DFT results

With r²SCAN, we obtain for KErW2O8 (space group C2/c) a depth of the self-trapped electron's level of 1.49 eV and an electron self-trapping energy of 0.60 eV. Calculations on a (013)-oriented surface of Ba3PdSb2 (space group Pnma) with r²SCAN+rVV10 yield a surface energy of 0.6 J/m2. With r²SCAN, we obtain for MgMoN2 (space group P63/mmc) a mean surface energy of the equilibrium shape of 2.702 J/m², a share of the equilibrium shape on its main form of face of 37 %, a flatness of the equilibrium shape of 1.01, an elongation of the equilibrium shape of 1, a sphericity of the equilibrium shape of 0.95 and a formation energy of a 5 nm particle of -0.861 eV per atom. Calculations on Cd in an interstitial position (Cd_{i}) in 2H-AlN with r²SCAN yield a volume that one added Cd atom takes up of 22.2 Å³ and a change of the cell's net moment with one Cd atom added of 0.00 μB. Calculations on La24Ti11SnO60 (space group Pm) with r²SCAN yield a formation energy of -3.6 eV/atom. With r²SCAN+rVV10, we obtain for a (010)-oriented surface of LiTlCdSe3 (space group Cm) a semilocal electron affinity of 5.10 eV and a semilocal ionisation energy of 6.03 eV. With r²SCAN+U, we obtain for the (101) surface of Li5Fe7O12 (space group C2) an adsorption energy of H on an anion of -0.58 eV. With r²SCAN, we obtain for Mn7AuN2 (space group P4/mmm) a density of 7.93 g/cm³, an energy above competing phases of -7 meV/atom, a cohesive energy of 3.97 eV/atom and a states at Fermi level of 0.28 per eV per atom. Calculations on Cs2LiPSe4 (space group Fddd) with r²SCAN yield a volume of 35 Å³/atom. With PBEsol, we obtain for BaAl3Si (space group I4mm) a density of 3.75 g/cm³, an energy above competing phases of 12 meV/atom and a states at Fermi level of 0.40 per eV per atom. With HSE06, we obtain for Bi2Sn2Te5 (space group P-3m1) a theoretical least direct gap of 0.70 eV and a theoretical band gap with spin-orbit coupling of 0.00 eV. With r²SCANh, we obtain for Ba8Sr8Ti15SiO48 (space group I4mm) a theoretical band gap of 3.1 eV. Calculations on B2 RuGa (space group Pm-3m) with r²SCAN yield a density of 10.52 g/cm³, a cohesive energy of 4.88 eV/atom and a states at Fermi level of 0.881 per eV per atom. With HSE06, we obtain for α-HC(NH2)2SnI3 (space group Amm2) a theoretical band gap of 0.8 eV. With r²SCAN, we obtain for MgPt2Ge (space group P63/mmc) a bulk modulus of 149 GPa. Calculations on perovskite HoCrO3 with r²SCAN+U (remark: 4f levels left out) yield a theoretical least direct gap of 3.06 eV and a theoretical band gap with spin-orbit coupling of 2.98 eV. When it is measured, the band gap is 3.26 eV (orthorhombic GdFeO3-type perovskite, powder, 300 K, UV-Vis-NIR absorption).